Simulation summary

When Bi substituting for Te (site 3 of 3) in HfZr2Se3Te3 (P3m1) (1 in 12) is calculated with DFT (r2SCAN) (remark: doubtful: it includes the strain energy of another functional's geometry), the substitution energy is 1.71 eV. We ran r2SCAN+D3(BJ) on Cd on the Mg site (Cd_Mg) in rhombohedral BaMgPdZn (R3m) (sublattice concentration 1/8) and found that its density of states within about 0.4 eV of the Fermi level is 0.520 states/eV per atom. We ran DFT (r2SCAN) on tetragonal Li4IrO5 (I4/m) and found that its computed band gap is 0.00 eV. We ran r2SCAN+rVV10 on Ni on the Zn site (Ni_Zn) (site 5 of 5) in trigonal ordered Cd0.375Zn0.625O (P3m1) (sublattice concentration 1/15) (remark: doubtful: the moment doesn't fit the electron count, so bands are partly filled on this k-mesh) and found that its net spin moment of the cell is 2.125 μB and its largest spin moment on one atom is 1.700 μB. We ran DFT (r2SCAN) on a neutral interstitial B atom (B_i) in tetragonal Nb7Au (P4/mmm) (supercell size: 32 atoms) and found that its largest shift of a host atom is 0.424 Å. We ran hybrid DFT (HSE06) on a (110) slab of tetragonal CdF2 (P4_2/mnm) (10.8 Å thick layer) and found that its computed band gap is 4.47 eV. When bulk CdF2 (Fm-3m) is measured, the optical gap is 8.0 eV (reflection spectroscopy). We ran DFT (PBEsol) on In4Ga2As3Sb3 (Pm) and found that its density of states within about 0.4 eV of the Fermi level is 0.077 states/eV per atom. When vanadium on the Te site in rhombohedral Li2MnTeO6 (R3) (sublattice concentration 1/4) is calculated with HISS, the net spin moment of the cell is 11 μB and the largest spin moment on one atom is 2.782 μB.